Benchmark for La5C2Cl9 (P-1)

### Volume
| source | value | notes |
|---|---|---|
| r²SCAN | 24.97 Å³/atom | calculated |
| lab | 24.48 Å³/atom | diffraction |